DFT results

Calculations on pertechnetyl fluoride (space group P2₁/c) with PBE yield an average volume per atom of 16.5 A^3/atom.
Calculations on Zr₂NiAs (space group P2₁/m) with r2SCAN yield an average volume per atom of 17.6 A^3/atom.
With r2SCAN, we obtain for Mn₅CuAu₃ (space group C2) an average volume per atom of 15.3 A^3/atom.
With r2SCAN, we obtain for LaPtH₅ (space group Amm2) an average volume per atom of 10.7 A^3/atom.
With PBE, we obtain for Y₃MgH₄ (space group P-3m1) an average volume per atom of 16.4 A^3/atom.
With r2SCAN, we obtain for CuNi₂InS₄ (space group I-42m) an average volume per atom of 18.8 A^3/atom.
Calculations on Sr₂AuGa₃ (space group P-6m2) with r2SCAN yield an average volume per atom of 25.8 A^3/atom.
With r2SCAN, we obtain for Na₂PdO₃ (space group C2/m) an average volume per atom of 11.0 A^3/atom.
Calculations on half-Heusler ScNiBi (space group F-43m) with PBE yield an average volume per atom of 20.4 A^3/atom.
Calculations on CuMn₂F₆ (space group P2₁/c) with r2SCAN+U yield an average volume per atom of 12.5 A^3/atom.
With r2SCAN+rVV10, we obtain for KLiF₂ (space group Cmce) an average volume per atom of 14.0 A^3/atom.
With r2SCAN, we obtain for Sr₂MnSbO₆ (space group I4/mmm) an average volume per atom of 12.4 A^3/atom.
With PBE, we obtain for W₂Ni₃Os₃ (space group P-6m2) an average volume per atom of 13.5 A^3/atom.
Calculations on K₂LiVCl₆ (space group C2/m) with r2SCAN+U+rVV10 yield an average volume per atom of 23.9 A^3/atom.
Calculations on B19 MoIr with PBE yield an average volume per atom of 15.0 A^3/atom. Measurements on MoIr (Pmma) find a volume of 14.64 Å³/atom (diffraction).
Calculations on NaV₃C₂O₂ (space group P6₃/mmc) with r2SCAN yield an average volume per atom of 9.6 A^3/atom.
With r2SCAN, we obtain for Ba2ScNbO6 (space group R-3m) an average volume per atom of 14.1 A^3/atom.
Calculations on CaCo₂MnO₆ (space group Cmcm) with r2SCAN yield an average volume per atom of 11.2 A^3/atom.
With r2SCAN, we obtain for Li₂La₂Sb₃As (space group P4mm) an average volume per atom of 25.5 A^3/atom.
With r2SCAN+U, we obtain for FeNbO4 (space group P-421m) an average volume per atom of 11.1 A^3/atom. When FeNbO4 (P2/c) is measured, the volume is 10.82 Å³/atom (diffraction).
Calculations on CaSO4 (space group I41/a) with r2SCAN yield an average volume per atom of 11.4 A^3/atom. Experimentally, CaSO4 (Cmcm) has a volume of 12.71 Å³/atom (diffraction).
With r2SCAN, we obtain for MgRuSn₄ (space group I4/mcm) an average volume per atom of 21.6 A^3/atom. When it is measured, the volume is 21.21 Å³/atom (diffraction).
With r2SCAN, we obtain for ThUF₉ (space group P422) an average volume per atom of 12.6 A^3/atom.
With r2SCAN+rVV10, we obtain for TlCoMn₃O₈ (space group R-3m) an average volume per atom of 14.0 A^3/atom.
With r2SCAN, we obtain for Mn₄SeS₃ (space group P3m1) an average volume per atom of 22.2 A^3/atom.
With r2SCAN+rVV10, we obtain for AgBiCl4 (space group I41/a) an average volume per atom of 25.1 A^3/atom.
With HSE06, we obtain for NaPO3 (space group P31) an average volume per atom of 14.7 A^3/atom. In the lab, NaPO3 (P21/c) shows a volume of 13.00 Å³/atom (diffraction).
Calculations on CoScF₆ (space group C2) with r2SCAN+U yield an average volume per atom of 13.4 A^3/atom.
With r2SCAN, we obtain for YPt₂Ge₂ (space group P4/nmm) an average volume per atom of 18.4 A^3/atom.
With r2SCAN, we obtain for La₂GdN₃ (space group P-3m1) an average volume per atom of 17.5 A^3/atom.
With HSE06, we obtain for PbHfWO₆ (space group Pc) an average volume per atom of 13.4 A^3/atom.
Calculations on CsLaO₂ (space group P6₃/mmc) with PBE yield an average volume per atom of 21.5 A^3/atom.